Simulation summary

triclinic Cu3Nb2O8 (P-1), Ti_Nb defect, 1 out of 4 by DFT (r2SCAN) (remark: not the ground state) => lattice parameter a 5.192 angstrom, unit-cell parameter b 5.412 angstrom, unit cell dimension c 5.965 angstrom, average bond length at the dopant site (6 nearest neighbors) 2.006 angstrom, change in cell volume per atom -1.831 %
orthorhombic RbSr2TaO5 (Immm) by hybrid DFT (HSE06) => lattice parameter a 4.020 angstrom, unit-cell parameter b 6.288 angstrom, unit cell dimension c 11.44 angstrom, density ρ 5.993 g/cm^3, ⟨dNN⟩ 2.220 angstrom, minimum nearest-neighbour distance 1.992 angstrom
tetragonal Rh4CoAl5 (P4/mmm), Au_Co defect, 1 out of 4 by DFT (PBEsol) => lattice parameter a 2.972 angstrom, unit cell dimension c 14.72 angstrom, average bond length at the dopant site (8 nearest neighbors) 2.602 angstrom, change in cell volume per atom 1.749 %
tetragonal UOTe (uranium oxytelluride) (P4/nmm) by DFT (PBEsol) => lattice parameter a 3.940 angstrom, unit cell dimension c 7.391 angstrom [measured: a = 4, c = 7.49 Å (PbFCl type)]
LiBaOH (P4/nmm) by DFT (r2SCAN) => lattice parameter a 3.900 angstrom, unit cell dimension c 7.677 angstrom
trigonal MgZnS2 (P3m1), Au_Mg defect, 1 out of 9 by DFT (r2SCAN) => lattice parameter a 3.889 angstrom, unit cell dimension c 6.436 angstrom, average bond length at the dopant site (4 nearest neighbors) 2.467 angstrom, change in cell volume per atom -0.044 %
tetragonal Be12Au (I4/mmm), Li_Au defect, 1 out of 4 by DFT (r2SCAN) => lattice parameter a 7.332 angstrom, unit cell dimension c 4.239 angstrom, average bond length at the dopant site (20 nearest neighbors) 2.694 angstrom, change in cell volume per atom -0.264 %
monoclinic Mn3Co2 (C2/c) by DFT (PBEsol) => lattice parameter a 8.135 angstrom, unit-cell parameter b 4.250 angstrom, unit cell dimension c 6.252 angstrom, density ρ 9.317 g/cm^3, ⟨dNN⟩ 2.378 angstrom, conventional-cell β 111.2 °
Ta2AlC MAX phase (P6_3/mmc), Cr_Al defect, 1 out of 8 by DFT (r2SCAN) => lattice parameter a 3.075 angstrom
CuBC4N4 (P-43m), Cd substituting for Cu, 1 in 4 by DFT (r2SCAN) => lattice parameter a 5.457 angstrom, average bond length at the dopant site (4 nearest neighbors) 2.164 angstrom, change in cell volume per atom 4.062 %
Ta3W3Mo (Cm), Re substituting for W (site 1 of 3), 1 in 12 by DFT (r2SCAN) => lattice parameter a 4.592 angstrom, unit-cell parameter b 3.204 angstrom, unit cell dimension c 15.96 angstrom, average bond length at the dopant site (14 nearest neighbors) 2.945 angstrom, change in cell volume per atom -0.248 %
tetragonal Ti5AlSn2 (I4/mcm) by DFT (r2SCAN) => lattice parameter a 10.54 angstrom, unit cell dimension c 5.180 angstrom, density ρ 5.814 g/cm^3, ⟨dNN⟩ 2.721 angstrom, minimum nearest-neighbour distance 2.590 angstrom [measured: a = 10.558, c = 5.262 Å (powder, X-ray Rietveld refinement)]
orthorhombic Cd4ZnS4Te (Imm2) by hybrid DFT (HSE06) => lattice parameter a 4.191 angstrom, unit-cell parameter b 4.192 angstrom, unit cell dimension c 29.62 angstrom, density ρ 4.920 g/cm^3, ⟨dNN⟩ 2.534 angstrom, minimum nearest-neighbour distance 2.409 angstrom
tetragonal TiNbRu6 (P4/mmm) by DFT (r2SCAN) => lattice parameter a 3.853 angstrom, unit cell dimension c 7.681 angstrom
monoclinic MgCd2Zn5O8 (Pm) by hybrid DFT (HSE06) => lattice parameter a 5.746 angstrom, unit-cell parameter b 3.323 angstrom, unit cell dimension c 10.83 angstrom
monoclinic CSi7 (C2/m) by DFT (r2SCAN) (remark: doubtful: the cells may differ in a second way, such as a distortion that only some of them made, so their differences needn't come from the stated change) => lattice parameter a 8.482 angstrom, unit-cell parameter b 4.794 angstrom, unit cell dimension c 8.308 angstrom
tetragonal HfZr3CN3 (P4mm) by DFT (r2SCAN) => lattice parameter a 3.255 angstrom, unit cell dimension c 9.205 angstrom
orthorhombic Mg3HgSe4 (Pmn2_1) by DFT (r2SCAN) => lattice parameter a 8.499 angstrom, unit-cell parameter b 7.361 angstrom, unit cell dimension c 6.922 angstrom
tetragonal Ag2InAlTe4 (I-4), Ga_In defect, 1 out of 5 by DFT (r2SCAN) => lattice parameter a 6.431 angstrom, unit cell dimension c 12.40 angstrom, average bond length at the dopant site (4 nearest neighbors) 2.655 angstrom, change in cell volume per atom -1.012 %
orthorhombic W7Mo5 (Cmmm) by DFT (r2SCAN) => lattice parameter a 6.327 angstrom, unit-cell parameter b 18.94 angstrom, unit cell dimension c 3.164 angstrom
hexagonal Ti2Co3Ge (P6_3/mmc) by DFT (r2SCAN) => lattice parameter a 4.819 angstrom, unit cell dimension c 7.432 angstrom [measured: a = 4.867, c = 7.59 Å (MgZn2 type, x-ray diffraction)]
rhombohedral La2Pt6PdB (R-3m) by DFT (r2SCAN) => lattice parameter a 5.613 angstrom, unit cell dimension c 20.63 angstrom
monoclinic Ba2WO3F4 (Cc), As_O defect (site 3 of 3), 1 out of 12 by hybrid DFT (HSE06) => lattice parameter a 11.99 angstrom, unit-cell parameter b 9.431 angstrom, unit cell dimension c 7.407 angstrom, average bond length at the dopant site (2 nearest neighbors) 2.519 angstrom, change in cell volume per atom 5.755 %
Ge18S18AsSe17, nanosheet by DFT (r2SCAN) => lattice parameter a 20.93 angstrom, unit-cell parameter b 22.10 angstrom, thickness d from the bottommost to the topmost atom 3.410 angstrom